When NbTiSr2O6 (No. 123) (-1.2% equibiaxial strain in (110)) is calculated with GGA-PBEsol, the V/N is 12.2 A^3/atom.

When spinel nickel cobaltite (No. 227) is calculated with GGA-PBEsol, the formation enthalpy is -1.07 eV per atom.

When FeKSe2 (No. 15) is calculated with GGA-PBE (remark: doubtful: it includes the strain energy of another functional's geometry), the formation enthalpy is -0.73 eV per atom.

We ran GGA-PBEsol on HZO (No. 11) and found that its electron effective mass is 0.84 m0.

We ran GGA-PBEsol on FeCo (No. 166) and found that its V/N is 10.8 A^3/atom. Experimentally, FeCo (Pm-3m) has a volume of 11.66 Å³/atom (diffraction).

When Sn2GeSiO8 (No. 35) (+3% equibiaxial strain in (010)) is calculated with MACE-MPA-0 (machine-learned potential) (remark: without LO-TO splitting), the ω_max(Γ) is 767 cm-1.

When CoFe4 (No. 139) is calculated with GGA-PBEsol, the V/N is 11.0 A^3/atom.

When SnSi3O8 (C2/m) (-3% uniaxial strain along [010]) is calculated with rigid-ion Morse (force field), the V/N is 9.1 A^3/atom.